Computed values

LDA predicts that RaAs2O6 (P-31m) has a harmonic average of the effective mass of holes over crystal directions of 2.309 mₑ.
GGA-PBEsol gives TlO (I4/mmm) (remark: without LO-TO splitting) an ω_max(Γ) of 449 cm^-1.
HSE predicts that RhGe2 (I4/mcm) has a formation energy from the elements of -0.41 eV atom⁻¹.
LDA predicts that ZnHgTi2O6 (R3) (remark: doubtful) has an electron effective mass of 1.62 mₑ.
HSE predicts that Nb4Co3Ir (I4/mmm) has a formation energy from the elements of 0.08 eV atom⁻¹.
In the lab, MgSiO3 (Pbca) at ambient pressure shows a volume of 10.39 Å³/atom (diffraction). rigid-ion Morse (force field) gives MgSiO3 (R3c) (at 4.5 GPa) a cell volume per atom of 8.7 Å^3/atom.
r2SCAN+rVV10 gives Ti2Rh2CoNi3 (Fmmm) a total magnetic moment per atom of 0.29 μ_B/atom.
HISS gives ZrVBr6 (P-31m) (at 4.5 GPa) a total magnetic moment per atom of 0.00 μ_B/atom.